First-principles data

Crystal & Symmetry & System & Functional & Remark & Result & lab value \\
\hline
wurtzite GaP & P63mc & +4.5% biaxial strain in the (11-20) plane, other dimensions held & HSE06@PBE & - & computed smallest direct gap 1.712 eV & GaP (P63mc): band gap = 2.19 eV (nanostructure, film, 10 K, photoluminescence excitation) \\
alpha-Ti & P63/mmc & - & GGA-PBEsol & - & lattice parameter a 2.897 Å; lattice parameter c 4.577 Å; calculated density 4.779 g/cm³; mean NN distance 2.835 Å; shortest Ti nearest-neighbor distance 2.835 Å & a = 2.95, c = 4.683 Å (α, hcp), density = 4.5 g/cm³ (wire) \\
trigonal PbGe$_{2}$Se$_{3}$ & P$\bar{3}$m1, No. 164 & in the unit cell of PbSn$_{2}$Se$_{3}$ & PET-MAD-S 1.6 (machine-learned potential) & - & lowest zone-center optical phonon frequency (negative if imaginary) -121.0 cm^-1 & - \\
orthorhombic ZnCdSSe & Pmm2, No. 25 & ε_[010] = +3.6%, uniaxial & HSE06@PBE & - & computed bandgap energy 1.84 eV & Cd0.5Zn0.5S0.5Se0.5 (wurtzite, P63mc): band gap = 2.45 eV (film, 300 K, optical transmission) \\
Cd5ZnS6 & P3m1 & +1% biaxial strain in the (0001) plane & GGA-PBE & - & atomic volume 25.8 Å³ per atom & - \\
cubic CuNi & Pm$\bar{3}$m, No. 221 & - & GGA-PBE & doubtful & average DOS within approximately ±0.2 eV of the Fermi level 1.206 states/eV per atom; spin polarisation near the Fermi level -46.80 % & - \\
tetragonal In$_{4}$YN$_{5}$ & I4/m, No. 87 & in the unit cell of YSc$_{4}$N$_{5}$ & GGA-PBEsol & - & computed bandgap energy 0.91 eV & - \\
trigonal GaAlN$_{2}$ & P3m1, No. 156 & - & GGA-PBE & - & Debye temperature Θ$_{D}$ from the average sound velocity 727.0 K & - \\
Sn2Ge2SeSTe2 & Pm & +3% biaxial strain in the (001) plane & rev-vdW-DF2 & - & lattice parameter a 4.936 Å; lattice parameter b 4.211 Å; lattice parameter c 10.94 Å; calculated density 5.471 g/cm³; mean NN distance 2.719 Å; distance from tin to the closest atom in its first coordination shell 2.647 Å & - \\
cubic FeMn & Pm$\bar{3}$m, No. 221 & - & GGA-PBEsol & - & average DOS within approximately ±0.2 eV of the Fermi level 1.163 states/eV per atom; Fermi velocity averaged over the Fermi surface 3.046 10⁵ m/s; spin polarisation near the Fermi level 47.89 %; maximum site-projected spin moment 1.764 Bohr magnetons & - \\
Cd2Zn3S4Se & R3m & at 1.5 GPa & r²SCAN & - & atomic volume 22.0 Å³ per atom & - \\
monoclinic Sn$_{2}$CdZn$_{3}$O$_{8}$ & Pm, No. 6 & - & r2SCAN+D3(BJ)-ATM & - & computed smallest direct gap 1.303 eV & - \\
tetragonal Co$_{6}$FeMn & P4/mmm, No. 123 & - & PET-OMat-S (machine-learned potential) & - & atomic volume 11.0 Å³ per atom & - \\
Rb5Cl4I & P4/mmm & - & PBE0@PBE & - & computed smallest direct gap 5.564 eV & - \\
tetragonal sodium lanthanum titanate (NaLaTi$_{2}$O$_{6}$) & I$\bar{4}$2m, No. 121 & - & RPBE & doubtful & harmonic mean of the directional hole effective masses 2.002 mₑ & - \\
rock-salt GeC & Fm-3m & - & GGA-PBEsol & - & atomic volume 10.2 Å³ per atom & - \\